According to PBEsol+DMFT, trigonal Ni4Co3IrGe4 (P3m1) has a largest long-lived d-shell local moment in the paramagnetic state of 0.360 Bohr magnetons, a maximum instantaneous local moment of a d shell of 1.438 Bohr magnetons and a mass enhancement factor of 1.539. At the DFT-PBEsol level, monoclinic Al4PAsSb2 (Cm) (uniaxial strain ∥ [001]: -1.5%) shows an electron effective mass of 0.35 mₑ. At the PET-OMAD-S (machine-learned potential) level, Mg3STe2 (Imm2) shows an E_form of -1.0 eV/atom. According to SevenNet-l3i5 (machine-learned potential), tetragonal PtRhSr2Si2 (P-4m2) (remark: doubtful: it relaxed to a cell whose proportions differ from the given one's by over 8%) has a C11 of 77.81 GPa, a C12 of 28.16 GPa, a C13 of 3.97 GPa, a C33 of -15.06 GPa and a C44 of 9.20 GPa. According to DFT-PBEsol, trigonal Lu3C2 (P-3m1) (with the lattice vectors of Sc3C2) has an average DOS within approximately ±0.2 eV of the Fermi level of 0.845 states/eV per atom, a modulus of rigidity (Hill average) of 40.78 GPa, an aggregate Young's modulus Y (VRH) of 108.6 GPa, a C11 of 219.8 GPa, a C12 of 97.37 GPa and a C13 of 56.26 GPa. At the DFT-r2SCAN level, monoclinic NbScSr2O6 (C2/m) (remark: doubtful) shows a reciprocal of the direction-averaged inverse hole effective mass of 2.130 mₑ. According to DFT-HSE06, orthorhombic Ni3Sb2 (Ibam) (ε_biax = +2% in the (001) plane, all other strains zero) has a calculated band gap of 0.0 eV. According to DFT-PBEsol, La2Hg6SiGe (Amm2) has an E_form of -0.4 eV/atom. According to BEEF-vdW, monoclinic FeRuSr2O6 (C2/m) (uniaxial strain ∥ [100]: -1%) (remark: doubtful: the result may owe much to the strain of another method's geometry) has a maximum local spin moment of 3.706 Bohr magnetons. According to DFT-r2SCAN, orthorhombic Cu2BaO3 (Cmmm) (ε_biax = +1% in the (001) plane, all other strains zero) has an average DOS within approximately ±0.2 eV of the Fermi level of 0.300 states/eV per atom, a strain energy of 2.888 meV/atom and a mean in-plane stress (negative in compression) of 3.442 GPa. At the DFT-r2SCAN level, rhombohedral AlCo7Nb3Ti (R3m) shows a magnetic moment per atom of 0.8 μB per atom. According to DFT-HSE06, LiTaOsSn (F-43m) has a calculated min. direct gap of 2.189 eV and a reciprocal of the direction-averaged inverse hole effective mass of 0.459 mₑ. In experiments on FeSi2 (β, Cmce), the smallest direct gap is 0.87 eV (77 K, optical measurements). According to HISS, FeSi2 (C2/m) (remark: doubtful) has a calculated min. direct gap of 1.136 eV. At the DFT-PBEsol level, tetragonal GaMnGe (P4/nmm) ((001) in-plane biaxial strain of +1.2%) shows a strain energy of 3.307 meV/atom and a mean in-plane stress (negative in compression) of 2.985 GPa. In experiments on GeS (Pnma), the smallest direct gap is 1.6 eV (single crystal, room-temperature absorption). According to PBEsol0, alpha-germanium monosulfide has a calculated min. direct gap of 2.400 eV. At the DFT-r2SCAN level, rhombohedral TiSiC2 (R3m) (R3m-type order, 50% pairs of dissimilar atoms) shows a volume of 12 Å^3/atom.